DFT results

When HfRhNiCu [Pmmm] (-0.8% biaxial strain in the (001) plane) is calculated with PBEsol, the V/N is 13.5 Å^3/atom.
We ran r2SCAN on PtCu<sub>5</sub> [P4/mmm] and found that its V/N is 12.2 Å^3/atom.
When YSn<sub>2</sub>N<sub>3</sub> [I4/mmm] is calculated with r2SCAN+SOC, the V/N is 14.4 Å^3/atom.
We ran r2SCAN on Ba4SiGeO8 [Pmn21] (at 16 GPa) and found that its V/N is 14.2 Å^3/atom.
We ran SG4 on SnGe<sub>3</sub>S<sub>2</sub>Se<sub>2</sub> [R3m] (-0.5% (0001) biaxial strain) and found that its V/N is 21.1 Å^3/atom.
We ran r2SCAN on Al<sub>2</sub>B<sub>2</sub>AsP<sub>3</sub> [Pm] and found that its V/N is 16.3 Å^3/atom.
When TiMnRhGe [F-43m] (-0.8% (001) biaxial strain) is calculated with LDA, the V/N is 12.5 Å^3/atom.
We ran HSE06 on Hf<sub>3</sub>NbNi<sub>2</sub> [Fmm2] and found that its V/N is 17.2 Å^3/atom.
When ordered TaMo<sub>0.5</sub>W<sub>1.5</sub> [Cmmm] is calculated with HSE06, the V/N is 16.3 Å^3/atom.
When AgAuCuNbTe4 [P222] is calculated with r2SCAN, the V/N is 30.0 Å^3/atom.
When BaCaPtGa [R3m] is calculated with r2SCAN+SOC, the V/N is 33.4 Å^3/atom.
We ran r2SCAN on CaNiN [P42/mmc] and found that its V/N is 14.6 Å^3/atom. As measured, CaNiN (P42/mmc) has a volume of 14.98 Å³/atom (diffraction).
When MgZn<sub>2</sub>Cd<sub>3</sub>Se<sub>3</sub>Te<sub>3</sub> [Cm] is calculated with PBEsol, the V/N is 28.7 Å^3/atom.
When InGa<sub>2</sub>Al<sub>3</sub>As<sub>6</sub> [P3m1] is calculated with HSE06 (remark: doubtful: the cell isn't fully relaxed), the V/N is 23.7 Å^3/atom.
We ran LDA on InGaSTe [P-3m1] (-0.5% (0001) biaxial strain) and found that its V/N is 26.7 Å^3/atom.
We ran r2SCAN on Nb<sub>3</sub>W<sub>5</sub> [C2] and found that its V/N is 16.6 Å^3/atom.